Computed values

With DFT-PBEsol, we obtain for KF (Fm-3m) (at 6 GPa) (remark: without LO-TO splitting) a top optical phonon of 246 cm⁻¹. Experimentally, KF (Fm-3m) at ambient pressure has a highest zone-centre phonon of 185.8 cm⁻¹.